{"formula": "Ca3YNP2", "sg": "Immm", "xc": "GW (G0W0 from HSE06)", "theoretical bandgap energy [eV]": 1.71}
{"formula": "C6H5ClN2", "sg": "P-1", "xc": "optB86b-vdW", "theoretical bandgap energy [eV]": 2.23}
{"formula": "CN6O", "sg": "Pnma", "case": "pressurized to 2 GPa", "xc": "rev-vdW-DF2", "mean atomic volume [Å³/atom]": 11.7, "lab value": "CN6O (Pnma) at ambient pressure: volume = 13.58 Å³/atom (150 K, diffraction)"}
{"formula": "La2TiZnAs2O2", "sg": "P-4m2", "xc": "GAM", "mean atomic volume [Å³/atom]": 19.9}
{"formula": "C6Cl2N2S4", "sg": "P21/c", "case": "+2.4% biaxial strain in the (001) plane", "xc": "rVV10", "remark": "doubtful", "harmonic average of the effective mass of holes over crystal directions [m₀]": 3.619}
{"formula": "C7H8O2Te", "sg": "P-1", "case": "pressurized to 2 GPa", "xc": "HISS+SOC", "remark": "doubtful", "harmonic average of the effective mass of holes over crystal directions [m₀]": 1.581}
{"formula": "ScBN2", "sg": "R3m", "xc": "DFT-PBEsol", "mean atomic volume [Å³/atom]": 9.8}
{"formula": "K2NiF4-type Ca2GeO4", "sg": "I4/mmm", "case": "+1.5% uniaxial strain along [110]", "xc": "TPSS", "theoretical bandgap energy [eV]": 2.98}
{"formula": "SrAu3Ga", "sg": "I4mm", "xc": "PBEsol+D3(BJ)", "near-Fermi-level density of states (DOS, window half-width ≈ 0.2 eV) [states/eV per atom]": 0.422}
{"formula": "SrCaO2", "sg": "R-3m", "case": "+2% biaxial strain in the (0001) plane", "xc": "DFT-r2SCAN", "mean atomic volume [Å³/atom]": 16.0}
{"formula": "Pd3Cu2In2", "sg": "R-3m", "xc": "HSEsol", "theoretical bandgap energy [eV]": 0.00}
{"formula": "InS", "sg": "Pnnm", "case": "uniaxial [100] strain of +3%, laterally clamped", "xc": "DD-RSH-CAM", "theoretical bandgap energy [eV]": 2.74, "lab value": "unstrained InS (β, orthorhombic, Pnnm): band gap = 2.07 eV (indirect)"}
{"formula": "Ni2Cu4Al", "sg": "R3m", "case": "biaxial ε∥ = -1.6%, (0001) plane", "xc": "DFT-PBEsol", "mean atomic volume [Å³/atom]": 11.2}
{"formula": "CaInVF6", "sg": "P312", "case": "+2% uniaxial strain along [0001]", "xc": "DFT-HSE06", "mean atomic volume [Å³/atom]": 18.6}
{"formula": "C2H18CdN2O12S2", "sg": "P-1", "case": "biaxial ε∥ = +0.8%, (001) plane", "xc": "r²SCAN+D3(BJ)", "electron effective mass m* [m₀]": 0.82}
{"formula": "Pd2Ga", "sg": "C2/m", "xc": "r²SCAN+SOC", "near-Fermi-level density of states (DOS, window half-width ≈ 0.2 eV) [states/eV per atom]": 0.278}
{"formula": "Zr2TaNbGe2", "sg": "Immm", "xc": "BEEF-vdW", "remark": "doubtful: the average over energy may be far from the value at the Fermi level itself, and can even change the other way", "near-Fermi-level density of states (DOS, window half-width ≈ 0.2 eV) [states/eV per atom]": 0.488}
{"formula": "Mn2SnSe4", "sg": "I-42m", "case": "same cell size and shape as Mn2GeSe4", "xc": "PET-OMat-S (machine-learned potential)", "remark": "doubtful: it relaxed to a cell whose proportions differ from the given one's by over 8%", "bulk modulus B [GPa]": 30}
{"formula": "GeSi3C3Sn", "sg": "P3m1", "case": "-2% uniaxial deformation along [0001]", "xc": "DFT-r2SCAN", "near-Fermi-level density of states (DOS, window half-width ≈ 0.4 eV) [states/eV per atom]": 0.102, "uniaxial stress (tension positive) [GPa]": -7.164}
{"formula": "Al4SnSiSe2", "sg": "I-4", "xc": "DFT-PBEsol", "mean atomic volume [Å³/atom]": 24.9}
{"formula": "Rb3ClBr2", "sg": "P-3m1", "xc": "DFT-HSE06", "density ρ [g/cm3]": 3.086, "average nearest-neighbour interatomic distance [Å]": 3.418, "a-axis length [Å]": 4.854, "unit cell dimension c [Å]": 11.91, "average distance from the Rb site to its 6 nearest neighbors [Å]": 3.435}
{"formula": "CsNa2TaSe3O", "sg": "Cm", "xc": "SevenNet-0+D3(BJ) (machine-learned potential)", "lowest ω_opt(Γ) (< 0 if imaginary) [1/cm]": 42.75}
{"formula": "Li2InScSSe3", "sg": "P1", "xc": "rVV10", "theoretical bandgap energy [eV]": 2.12}
{"formula": "Sc4PSe3", "sg": "I4/mmm", "xc": "AM05", "theoretical bandgap energy [eV]": 0.00}